Crystal & Symmetry & System & Method & Remark & Result & observed \\
\hline
Cd₂AgCuBa₂S₅ & Cm, No. 8 & (001)-plane biaxial strain: +2.25%, cell clamped out of plane & r²SCANh+SOC & - & calculated smallest direct gap 1.846 eV; energy relative to the unstrained cell 9.048 meV/atom; mean in-plane stress, positive in tension 2.567 GPa & - \\
W₃Mo & P4/mmm, No. 123 & - & EAM (force field) & - & volume 15.9 Å³/atom & - \\
Al₄PAs₂Sb & R3m, No. 160 & - & PBEsol & - & lowest optical phonon at the zone centre (negative if imaginary) 46.80 cm⁻¹ & - \\
BeC₂ & P4₂/mnm, No. 136 & - & r²SCAN+rVV10 & - & lowest optical phonon at the zone centre (negative if imaginary) -443.7 cm⁻¹ & - \\
Zn₃MgTe₄ & Amm2, No. 38 & - & r²SCAN & - & lattice constant a 4.379 Å; lattice constant b 8.777 Å; lattice constant c 12.43 Å; density 5.082 g/cm³; mean distance to the nearest neighbour 2.666 Å; mean distance from Zn to its 4 nearest neighbours 2.666 Å & - \\
AlYO₃ & R3̄c, No. 167 & (0001)-plane biaxial strain: -1.2% & r²SCAN & - & calculated band gap 5.72 eV & - \\
CuSiBiS & R3m & - & HSE06 & - & calculated smallest direct gap 1.162 eV & - \\
RhV & Cmmm, No. 65 & - & TM & - & volume 13.4 Å³/atom & RhV (P4/mmm): volume 13.58 Å³/atom (diffraction) \\
AgYSrS₂Se & Cmcm, No. 63 & - & CAM-B3LYP & - & lowest optical phonon at the zone centre (negative if imaginary) 32.89 cm⁻¹ & - \\
PbSn & R-3m & -1% uniaxial strain along [1-100] & PET-OMat-S (machine-learned potential) & without LO-TO splitting & top optical phonon 156 cm-1 & - \\
Be2SnSiP4 & I-4 & - & r²SCAN+rVV10 & - & volume 18.1 Å³/atom & - \\
Sn₃Ge₅ & Cm, No. 8 & (001)-plane biaxial strain: +3%, cell clamped out of plane & HSE06 & - & energy relative to the unstrained cell 19.88 meV/atom; mean in-plane stress, positive in tension 3.636 GPa & - \\
CuCaBN & P4/nmm, No. 129 & - & r²SCAN & - & density of states within about 0.2 eV of the Fermi level 0.270 states/eV per atom & - \\
Pb4MgS5 & R-3m & - & PET-MAD-S 1.6 (machine-learned potential) & - & volume 24.9 Å³/atom & - \\
TiLi₂MgSe₄ & I4̄, No. 82 & - & HSE06 & - & volume 24.8 Å³/atom & - \\
Mg3Sc3Rh2 & P-62m & - & HSE06 & - & density of states within about 0.2 eV of the Fermi level 0.489 states/eV per atom & - \\
CoAgCuBr₄ & I4̄, No. 82 & uniaxial strain ε = +3% along [110] & PBEsol & - & volume 26.6 Å³/atom & - \\
Zn₂Cd₂MgPbSe₆ & Cm, No. 8 & - & PET-OMat-S (machine-learned potential) & - & energy of formation -0.69 eV/atom & - \\
ScAuIn5 & P4/mmm & - & r²SCAN+D3(BJ)-ATM & - & volume 23.1 Å³/atom & - \\
InGa₂NSb₂ & Imm2, No. 44 & - & r²SCAN & - & density 6.032 g/cm³; mean distance to the nearest neighbour 2.233 Å; lattice constant a 4.092 Å; lattice constant b 12.09 Å; lattice constant c 5.694 Å; mean distance from the In site to its 2 nearest neighbours 2.322 Å & - \\
PtRh₃ & I4/mmm, No. 139 & - & r²SCAN+SOC & - & energy of formation -0.03 eV/atom & - \\
NaS & C2/m & - & HSE06 & - & calculated smallest direct gap 2.552 eV & - \\
Pb₅MgSSe₅ & P2/m, No. 10 & (001)-plane biaxial strain: +3% & PET-OMat-S (machine-learned potential) & - & energy relative to the unstrained cell 9.792 meV/atom; mean in-plane stress, positive in tension 1.813 GPa & - \\
InGd₂ & P6₃/mmc, No. 194 & - & PBEsol+U & - & density of states within about 0.4 eV of the Fermi level 0.960 states/eV per atom; spin polarisation near the Fermi level 34.23 %; largest spin moment on one atom 7.139 μB & - \\
Ba2HfS2Te2 & I4/mmm & - & PET-OMat-S (machine-learned potential) & - & lowest optical phonon at the zone centre (negative if imaginary) 46.89 cm⁻¹ & - \\
Al₃Cu₂Ta₃ & P3m1, No. 156 & - & PET-OMat-S (machine-learned potential) & - & elastic constant C44 39.45 GPa; Poisson's ratio (Hill average) 0.326; longitudinal speed of sound in a polycrystal 4.437 km/s; transverse speed of sound in a polycrystal 2.256 km/s; elastic Debye temperature 294.0 K & - \\
HgBeS₂ & Cm, No. 8 & (001)-plane biaxial strain: -0.75% & r²SCAN & - & longest distance from Hg to its first shell of neighbours 2.573 Å; strain normal to the (001) plane 0.636 % & - \\
Mg2ZnBi2 & P3m1 & - & HSE06 & - & calculated band gap 0.00 eV & - \\
Ga3AlN4 & P-43m & -0.8% uniaxial strain along [001] & PBEsol & - & volume 11.1 Å³/atom & - \\
β1-Ni₃Si & - & uniaxial strain ε = +1% along [110] & HSE06 & - & volume 10.4 Å³/atom & - \\
GdSbO₄ & P2/c, No. 13 & - & r²SCAN & - & lowest optical phonon at the zone centre (negative if imaginary) 101.8 cm⁻¹ & - \\
Au₄NaKRb₂Se₂S₂ & Imm2, No. 44 & - & WC & doubtful: it includes the strain energy of another functional's geometry & energy of mixing from RbKAu2SeS and RbNaAu2SeS in the Amm2 structure 3.897 meV/atom & - \\